formula, space group, system, method, remark, result, experimental value
Ca₂TiMnO₆, "Fm3̄m, #225", -, PBEsol+U, not the ground state, highest spin magnetic moment among all atomic sites 2.868 Bohr magnetons, -
Ge₂Bi₂Se₂Te₃, "Cm, #8", -, GGA-PBEsol, -, calculated density 6.960 g/cm3; ⟨dNN⟩ 2.763 Å; a-axis lattice constant 13.26 Å; lattice constant b 5.933 Å; c 9.402 Å; lattice parameter β (conventional cell) 134.6 degrees, -
Y2InGa3N6, P31m, "-3% biaxial strain in the (0001) plane, other dimensions held", HSE06@PBE, -, computed band gap 2.26 eV, -
Ge₃SiO₈, "C2/m, #12", -0.8% uniaxial strain along [001], rev-vdW-DF2, -, volume per atom 9.1 Å3/atom, -
spinel zinc thiochromite, "Fd3̄m, #227", -1% uniaxial strain along [001], r²SCAN, -, highest spin magnetic moment among all atomic sites 2.763 Bohr magnetons, -
WO3, P4/nmm, -1% biaxial strain in the (100) plane, GGA-PBEsol, -, E(ε) − E(0) 2.597 meV/atom; mean biaxial stress (tension positive) -2.773 GPa, -
ThB12, Fm-3m, -, r²SCAN, -, volume per atom 8.4 Å3/atom, -
Sc₂TaNbO₈, "I4̄, #82", "-3% biaxial strain in the (001) plane, other dimensions held", r²SCAN, -, computed band gap 3.94 eV, -
In₄PAs₃, "P4̄3m, #215", -0.8% uniaxial strain along [111], GGA-PBEsol, -, volume per atom 27.4 Å3/atom, -
In2SeS, P-3m1, -, RPBE+D3, -, lowest optical-branch frequency at the BZ center (negative for an imaginary mode) 22.19 cm⁻¹, -
GeZrO₄, "P2₁/m, #11", -, GGA-PBEsol, -, average electron effective mass 1.24 m₀, -
boron nitride, "P6₃/mmc, #194", started as NiAs type, MACE-MPA-0 (machine-learned potential), doubtful: it includes the strain energy of another functional's geometry, ΔHf 0.37 eV per atom, BN (phase not stated): formation enthalpy = -254.4 kJ/mol (298 K)
In₂SnO₅, "Pnma, #62", -, GGA-PBEsol, -, hole effective mass mh* harmonically averaged over directions 1.516 m₀, -
Pb2CGe, P3m1, -, GGA-PBE, -, ΔHf 1.00 eV per atom, -
Hf₂ZrTi₂N₅, "Imm2, #44", -, GGA-PBE, -, average DOS within approximately ±0.2 eV of the Fermi level 0.348 states/eV per atom, -
CuIn₃, "P4/mmm, #123", -, GGA-PBE, -, ΔHf 0.07 eV per atom, -
InAlSe3, R-3c, -, GGA-PBEsol, doubtful: it includes the strain energy of another functional's geometry, ΔHf -0.58 eV per atom, -
TaTi₂VSi₄, "Pmm2, #25", at 8 GPa, LAK, -, computed band gap 0.00 eV, -
In₂AlAs₃, "I4̄m2, #119", -, PW91, doubtful: the gap is so narrow that the bands may be crossed or inverted, computed min. direct gap 0.106 eV, -
WMo₃S₈, "Imm2, #44", -1.2% biaxial strain in the (010) plane, LDA, -, hole effective mass mh* harmonically averaged over directions 0.727 m₀, -
rock-salt indium(III) antimonide, -, "+1% uniaxial strain along [111], other dimensions held", GGA-PBEsol, without LO-TO splitting, highest phonon wavenumber at q = 0 (without LO–TO splitting) 109 cm⁻¹, "unstrained InSb (zinc blende, F-43m): highest zone-centre phonon = 180 cm⁻¹ (Raman spectroscopy)"
BaLaAlO₄, "I4mm, #107", -, HSE06@PBE, -, computed band gap 4.60 eV, -
MgSiO3, C2/m, "+4.5% biaxial strain in the (001) plane, other dimensions held", GGA-PBE, doubtful, hole effective mass mh* harmonically averaged over directions 3.089 m₀, -
Tl2In2V2O7, P-3m1, -, PBE+U, -, a-axis lattice constant 6.001 Å; c 7.922 Å, -